compound & space group & case & lab value & theory & volume [Å³/atom] \\
\hline
AlB2-type TiB$_2$ & - & - & volume = 8.55 Å³/atom (diffraction) & DFT (PBEsol) & 8.4 \\
Zn2SnTe3Se & Cm & - & - & r2SCAN meta-GGA & 30.6 \\
TlK$_2$PO$_4$ & #44 & - & - & MACE-MPA-0 (machine-learned potential) & 18.2 \\
CaNaCs$_2$F$_6$ & #225 & pressure: 6 GPa & - & HSE06 hybrid DFT & 16.4 \\
S & #67 & pressure: 1 GPa & S (Fddd) at ambient pressure: volume = 25.78 Å³/atom (diffraction) & HSE06+D3 & 23.6 \\
Al2O3 & R3m & - & Al2O3 (R-3c): volume = 8.47 Å³/atom (diffraction) & rigid-ion Morse (force field) & 8.8 \\
ZnTeO4 & P2/c & +2.4% biaxial strain in the (010) plane & - & MACE-MPA-0 (machine-learned potential) & 12.0 \\
VPd & #221 & - & - & r²SCAN+rVV10 & 14.8 \\
ZnNbTi$_2$ & #225 & - & - & DFT (PBEsol) & 15.8 \\
epsilon-Ni$_3$N & - & - & - & AM05 & 9.5 \\
Ti2C & Pbcn & - & - & GFN1-xTB (tight binding) & 12.8 \\
GaYSc$_2$N$_4$ & #12 & - & - & DFT (PBEsol) & 11.6 \\
ordered Hg$_{0.2}$Cd$_{0.8}$S$_{0.2}$Se$_{0.8}$ & #44 & - & - & DFT (PBEsol) & 27.5 \\
V$_4$C$_3$ & #65 & - & - & DFT (PBEsol) & 9.7 \\
Al$_3$BN$_2$P$_2$ & #115 & pressure: 12 GPa & - & PET-OMAD-S+D3(BJ) (machine-learned potential) & 11.7 \\
Tl$_2$SCl$_6$ & #225 & - & - & vdW-DF-C09 & 23.7 \\
ordered Mg$_{0.25}$Zn$_{0.75}$S$_{0.25}$Se$_{0.75}$ & #156 & - & - & r²SCAN+D4 & 22.5 \\
Al$_2$Os$_2$NdB & #123 & - & - & r2SCAN meta-GGA & 16.6 \\
CSi$_5$ & #12 & - & - & optB88-vdW & 16.7 \\
ordered SrMgAuSi$_{0.5}$Ge$_{1.5}$ & #5 & - & - & r²SCAN+SOC & 21.3 \\
Zn$_2$GeO$_4$ & #65 & - & Zn2GeO4 (R-3): volume = 13.41 Å³/atom (diffraction) & HSE06 hybrid DFT & 10.4 \\
Ba$_3$OSe$_2$ & #164 & - & - & SevenNet-0 (machine-learned potential) & 31.5 \\
ZrGe & #225 & - & - & DFT-LDA & 19.4 \\
Ti$_2$HfO$_6$ & #8 & - & - & DFT (PBEsol) & 11.6 \\
Mg$_2$Si & #225 & biaxial ε$_∥$ = +1%, (111) plane & unstrained Mg2Si (Fm-3m): volume = 21.34 Å³/atom (diffraction) & SevenNet-0 (machine-learned potential) & 21.7 \\
AlGaNP & #160 & pressure: 6 GPa & - & DFT-LDA & 14.5 \\
ordered Cd$_{0.8}$Hg$_{0.2}$Se & #160 & pressure: 8 GPa & - & DFT (PBEsol) & 25.2 \\
InLiRb$_2$F$_6$ & #225 & - & - & WC & 14.8 \\
KYRuH6 & F-43m & - & - & revTPSS & 10.6 \\
Al$_3$AuPd$_5$Zr$_3$ & #44 & - & - & DFT (PBEsol) & 16.5 \\
Au$_2$SrAs$_2$ & #139 & - & - & DFT (PBEsol) & 21.5 \\
AlFeGe & #129 & - & - & HSE06 hybrid DFT & 14.0 \\